First-principles data

Within r2SCANh, YPdP in F-43m is found to have a computed smallest direct gap of 1.560 eV.
Within BEEF-vdW, FeIr7 in Fm-3m (at 15 GPa) (remark: not the ground state) is found to have a net magnetic moment of 0.48 μB per atom.
Within SOGGA, Hg3Ag in Cmmm is found to have a lowest optical phonon at the zone centre (negative if imaginary) of 35.76 cm⁻¹.
MgCdSnS3 in P3m1 (on the lattice of MgPbSnS3) was studied in HSE, where its computed band gap equals 1.45 eV.
Within HSE, Zr2CS MAX phase is found to have a computed band gap of 0.00 eV. As measured, it has a band gap of 0 eV (211 MAX phase, hexagonal, metallic, no gap).
Within PET-MAD-S 1.6 (machine-learned potential), SrAgSi in I-4m2 is found to have a shear modulus (Hill average) of 24.88 GPa, a Young's modulus (Hill average) of 64.71 GPa, an elastic constant C11 of 83.93 GPa, an elastic constant C12 of 26.82 GPa, an elastic constant C13 of 44.67 GPa and an elastic constant C33 of 91.90 GPa.
Ti5Ta in P-62m was studied in r2SCAN+rVV10, where its density of states within about 0.2 eV of the Fermi level equals 1.341 states/eV per atom.
Ag2Hg4B2Se3S5 in P1 was studied in B3PW91 (remark: doubtful: it includes the strain energy of another functional's geometry), where its energy of mixing from AgHg2BS4 and AgHg2BSe4 in the Pmn21 structure equals -5.141 meV/atom.